DFT-PBEsol gives VSnS<sub>2</sub>Se<sub>2</sub> in P-6m2, #187 (remark: doubtful: it includes the strain energy of another functional's geometry) a formation energy of -0.37 eV/atom. DFT-PBEsol gives Mo<sub>3</sub>Co in R-3m, #166 (remark: not the ground state) a mean density of states in a window of roughly ±0.4 eV centred on E<sub>F</sub> of 1.226 states/eV per atom and a highest spin magnetic moment among all atomic sites of 1.384 μB. vdW-DF-cx gives GeBi<sub>2</sub>Sb<sub>2</sub>I<sub>2</sub> in R-3m, #166 (-2.4% biaxial strain in the (0001) plane, other dimensions held) (remark: doubtful: the gap is so narrow that the bands may be crossed or inverted) a computed VBM–CBM gap of 0.12 eV. SevenNet-l3i5+D3(BJ) (machine-learned potential) predicts that SbSc<sub>3</sub>O<sub>6</sub> in R3, #146 has an atomic volume of 12.4 Å³ per atom. DFT-PBEsol gives TiRu in Pm-3m, #221 (on the lattice of RuAl) a compression modulus of 308 GPa. r²SCAN+D4 gives a two-dimensional structure of InS (+1.6% uniaxial strain in its plane, at right angles to a shortest lattice vector) an IP of 6.58 eV. DFT-PBE gives Sc3YGaN5 in R3m (remark: without LO-TO splitting) an ω<sub>max</sub>(Γ) of 622 cm^-1. DFT-PBEsol predicts that hexagonal La2O3 in P-3m1 (remark: without LO-TO splitting) has an ω<sub>max</sub>(Γ) of 439 cm^-1. In the lab, it shows a highest zone-centre phonon of 408 cm⁻¹ (single crystal, Raman spectroscopy). PBE+D3(BJ) predicts that AlIn<sub>2</sub>N<sub>2</sub>As in Imm2, #44 has a mean density of states in a window of roughly ±0.2 eV centred on E<sub>F</sub> of 0.035 states/eV per atom. PBE0 predicts that SnPb<sub>3</sub>Te<sub>4</sub> in P4/mmm, #123 has a computed VBM–CBM gap of 1.29 eV. DFT-r2SCAN gives ordered Ge<sub>0.2</sub>Si<sub>0.8</sub>C in Imm2, #44 (remark: doubtful) a m<sub>e</sub>* of 0.29 m_e. DFT-PBE predicts that NiRhRuCu in F-43m, #216 has a computed VBM–CBM gap of 0.00 eV. DFT-PBE gives ordered CuIn<sub>0.5</sub>Ga<sub>0.5</sub>O<sub>2</sub> in P-3m1, #164 a m<sub>e</sub>* of 0.46 m_e. SevenNet-l3i5 (machine-learned potential) predicts that MoOSe in P2<sub>1</sub>3, #198 has a lowest Γ-point phonon frequency excluding acoustic modes (imaginary reported as negative) of -363.0 cm^-1. vdW-DF gives monoclinic NiNaO<sub>2</sub> (remark: not the ground state) a magnetization M of 0.00 μB per atom. mBJ gives Hf<sub>2</sub>FeKO<sub>6</sub> in Amm2, #38 a highest spin magnetic moment among all atomic sites of 4.042 μB. DFT-PBE gives ordered NiGe<sub>0.5</sub>Si<sub>0.5</sub> in Pmn2<sub>1</sub>, #31 (+1% uniaxial strain along [100]) an atomic volume of 13.0 Å³ per atom. DFT-PBE gives Re2AuGa in P4/mmm (remark: doubtful: it includes the strain energy of another functional's geometry) a formation energy of 0.51 eV/atom. DFT (LDA) predicts that FeHgPd<sub>2</sub>O<sub>4</sub> in C2/m, #12 has a ρ<sub>calc</sub> of 8.901 g/cm^3, a mean NN distance of 1.936 Å, a unit-cell edge length a of 11.93 Å, a cell parameter along the b axis of 2.773 Å, a c lattice constant of 6.034 Å and a lattice parameter β (conventional cell) of 94.37 °. DFT-PBE gives Fe<sub>2</sub>KAs<sub>2</sub> in I4/mmm, #139 (-4.5% uniaxial strain along [110]) a strain averaged over the two transverse directions of 1.504 %. DFT-PBEsol gives a sheet of Hf2ZrS6 (-0.75% biaxial strain in its plane) a mean NN distance of 2.528 Å, a thickness t measured between outermost atomic centres of 2.927 Å, a distance from hafnium to the closest atom in its first coordination shell of 2.525 Å and a maximum distance from Hf to its first-shell neighbors of 2.530 Å. HSE06@PBE predicts that lonsdaleite (C) in P63/mmc (-2% biaxial strain in the (0001) plane) has a computed direct gap E<sub>g</sub>,dir of 6.222 eV. When unstrained C (diamond, Fd-3m) is measured, the smallest direct gap is 7.12 eV (onset of direct absorption, natural diamond, optical absorption). DFT-r2SCAN predicts that SnPbSeTe in Pm (remark: doubtful: the gap is so narrow that the bands may be crossed or inverted) has a computed direct gap E<sub>g</sub>,dir of 0.126 eV. DFT-PBEsol predicts that ordered Hg<sub>0.5</sub>Cd<sub>0.5</sub>Se in P3m1, #156 has a ρ<sub>calc</sub> of 6.834 g/cm^3, a mean NN distance of 2.645 Å, a unit-cell edge length a of 4.327 Å, a c lattice constant of 7.057 Å and a mean bond length between the Cd site and its 4 nearest neighbours of 2.642 Å.